Calculated properties

## graphite (carbon) (space group No. 194)
r2SCAN+rVV10 results
volume: 8.7 Å3/atom
experiment: volume = 8.82 Å³/atom (diffraction)